Calculated properties

With r2SCAN+rVV10, we obtain for ScOF (space group Pmmn) a volume of 11.5 Å³/atom. In the lab, ScOF (P21/c) shows a volume of 11.46 Å³/atom (diffraction).

Calculations on SnPd₂IrSc₄ (space group R-3m) with r²SCAN yield a states at the Fermi level per eV per atom of its element (Sc 3d) of 0.60, a states at the Fermi level per eV per atom of its element (Ir 5d) of 0.20, a states at the Fermi level per eV per atom of its element (Pd 4d) of 0.21, a states at the Fermi level per eV per atom of its element (Sn 5s) of 0.029 and a states at the Fermi level per eV per atom of its element (Sn 5p) of 0.18.